| Compound | Space group | System | Method | Average volume per atom [Å³/atom] | measured |
|---|---|---|---|---|---|
| KLuMnSe3 | Cmcm | - | r2SCAN+rVV10 | 26.4 | - |
| orthorhombic Ge$_{2}$Ni$_{5}$PSr | Cmcm, no. 63 | - | DFT (r2SCAN) | 14.4 | - |
| tetragonal titanium(II) chloride | P4$_{2}$/mnm, no. 136 | - | r2SCAN+U+rVV10 | 22.8 | - |
| Sr2CoRuO6 | C2/m | - | r2SCAN+U | 12.3 | - |
| orthorhombic CuMg$_{2}$ | Fddd, no. 70 | - | DFT (r2SCAN) | 17.7 | volume = 18.22 Å³/atom (diffraction) |
| CaCrF5 | C2/c | - | r2SCAN+rVV10 | 13.9 | volume = 14.11 Å³/atom (diffraction) |
| Mg3Ni2Al2O8 | C2/m | - | r2SCAN+U | 9.3 | - |
| trigonal BaBiCl$_{6}$K | P-31c, no. 163 | - | DFT (r2SCAN) | 34.8 | - |
| monoclinic Ca$_{2}$MnO$_{6}$Os | P2$_{1}$/m, no. 11 | - | DFT (r2SCAN) | 11.3 | - |
| Cr2O3F | Amm2 | - | hybrid DFT (HSE06) | 9.9 | - |
| cubic BiLaPd$_{6}$ | Fm-3m, no. 225 | - | DFT (r2SCAN) | 17.8 | - |
| orthorhombic Al$_{2}$O$_{12}$P$_{3}$Rb$_{3}$ | Cmc2$_{1}$, no. 36 | - | DFT (r2SCAN) | 16.3 | - |
| CoNbO4 | P2/c | - | r2SCAN+U | 10.0 | CoNbO4 (C2/m): volume = 11.76 Å³/atom (diffraction) |
| CsBiSc2Se6 | Cm | - | HSE06+D3 | 26.8 | - |
| monoclinic AlBa$_{6}$Ho$_{3}$O$_{12}$ | P2/c, no. 13 | - | hybrid DFT (HSE06) | 16.6 | - |
| trigonal Ge$_{3}$InTe | P-3m1, no. 164 | - | r2SCAN+rVV10 | 27.6 | - |
| K3FeO5 | I4/mcm | - | DFT (r2SCAN) | 16.6 | - |
| HfMnPd2 | Fm-3m | - | DFT (r2SCAN) | 16.6 | - |
| tetragonal Be$_{4}$FeNi | P4/mmm, no. 123 | spin polarization neglected | DFT (r2SCAN) | 8.4 | - |
| LiScS2 | R-3m | - | r2SCANh | 17.9 | - |
| rhombohedral As$_{3}$Mg$_{4}$Na | R-3m, no. 166 | - | DFT (PBE) | 23.7 | - |
| tetragonal CuH$_{2}$Zr$_{2}$ | I4/mmm, no. 139 | - | DFT (r2SCAN) | 12.5 | - |
| monoclinic BaBeFO$_{4}$P | Cc, no. 9 | - | DFT (r2SCAN) | 12.5 | BaBeFO4P (P1): volume = 12.49 Å³/atom (diffraction) |
| Pb7Th3Si6O25 | P1 | - | DFT (r2SCAN) | 14.8 | - |
| orthorhombic BaFe$_{2}$S$_{3}$ | Cmcm, no. 63 | - | DFT (PBEsol) | 18.8 | volume = 21.70 Å³/atom (diffraction) |
| PKU-5 (Al4B6O15) | - | - | r2SCAN0 | 9.6 | - |
| cubic Cs$_{2}$S$_{5}$Si$_{2}$ | P-43m, no. 215 | - | DFT (PBE) | 35.9 | - |
| tetragonal FSTb | P4/nmm, no. 129 | - | DFT (PBE) | 16.6 | volume = 16.55 Å³/atom (diffraction) |
| monoclinic Cr$_{3}$H$_{2}$O$_{8}$Ru | C2/m, no. 12 | - | DFT (r2SCAN) | 8.8 | - |
| cubic Cs$_{2}$NaCmCl$_{6}$ | Fm-3m, no. 225 | - | r2SCAN+rVV10 | 31.1 | - |
| trigonal chromium thiochloride | P-3, no. 147 | - | r2SCAN+rVV10 | 19.2 | - |
| triclinic Cl$_{8}$O$_{5}$Sb$_{6}$ | P1, no. 1 | - | r2SCAN+D4 | 24.0 | - |